Simulation summary

AlB2-type B2Lu (space group P6/mmm, No. 191) / SCAN / V/N: 11.0 Å3/atom [lab value: volume 11.26 Å³/atom (diffraction)]
cubic Al2Ca3O12Si3 (space group Ia-3d, No. 230) / B3LYP / calculated min. direct gap: 7.28 eV
cubic PYb (space group Fm-3m, No. 225) / PBE0 / E_form: -1.16 eV atom⁻¹
rhombohedral Sb2Te3 / vdW-DF2, Reuss's bound, as under hydrostatic pressure / bulk modulus B: 18 GPa [lab value: bulk modulus 36.1 GPa (alpha, rhombohedral, powder, equation of state from earlier experiments)]
cubic Dy2O3 / r2SCAN+D3 / V/N: 14.8 Å3/atom [lab value: volume 15.01 Å³/atom (diffraction)]
LiLuF4 (space group I41/a) / rev-vdW-DF2 / E_form: -3.83 eV atom⁻¹
Ni3Si (space group Pm-3m) / GGA-PBE / orientation-averaged shear modulus G: 104 GPa / isotropic modulus of elasticity E: 268 GPa / ν (polycrystalline): 0.292 / C11: 311 GPa / C12: 166 GPa / C13: 166 GPa [lab value: Young's modulus 139.3 GPa]
C14 Laves phase Fe2Nb / vdW-DF-cx / E_form: -0.19 eV atom⁻¹ [lab value: formation enthalpy -40.8 kJ/mol (C14 Laves (MgZn2 type), drop solution calorimetry)]
L12 Rh3Zr / BEEF-vdW / speed of sound for longitudinal waves: 5.69 km s⁻¹ / transverse acoustic velocity: 3.18 km s⁻¹ / θ_Debye: 418 K [lab value: Debye temperature 436 K (calorimetric)]
full-Heusler MnRu2Si / vdW-DF-cx / a-axis length: 5.861 Å [lab value: a = 5.887 Å (powder)]
chalcopyrite ZnSnAs2 (space group I-42d) / r2SCANh / a-axis length: 5.855 Å / c: 11.737 Å [lab value: a = 5.851, c = 11.704 Å (chalcopyrite, 298 K)]
orthorhombic GeP4Rb4Se12 (space group Pca21, No. 29) / BLYP (remark: it relaxed far from the starting structure) / a-axis length: 15.467 Å / cell parameter along the b axis: 8.046 Å / c: 25.776 Å [lab value: a = 14.188, b = 7.357, c = 24.291 Å (293 K, diffraction, on the paper's own axes)]
α-Sm (space group R-3m) / optB86b-vdW (remark: 4f moments left out) / spin contribution to the Sm magnetic moment: 0.00 μ_B [lab value: ordered moment 0.1 μB (rhombohedral, for Sm)]
RbTi2(PO4)3 (space group R-3c) / optB88-vdW, Reuss's bound, as under hydrostatic pressure / bulk modulus B: 114 GPa [lab value: bulk modulus 104 GPa (R-3c, single crystal, high-pressure single-crystal XRD)]
tetragonal CoF2 (space group P42/mnm, No. 136) / revPBE / spin contribution to the Co magnetic moment: 2.55 μ_B [lab value: ordered moment 2.57 μB (for Co, at a low temperature)]
orthorhombic CdSb (space group Pbca, No. 61) / PBE0 / orientation-averaged shear modulus G: 23.1 GPa / isotropic modulus of elasticity E: 59.5 GPa / ν (polycrystalline): 0.285 / C11: 71.5 GPa / C12: 33.7 GPa / C13: 27.1 GPa